HoNi2B2C (I4/mmm): calculated and measured properties

C12. Experiment gives 165.3 GPa (77 K, ultrasonic phase method). Calculations give 155 GPa with r²SCAN.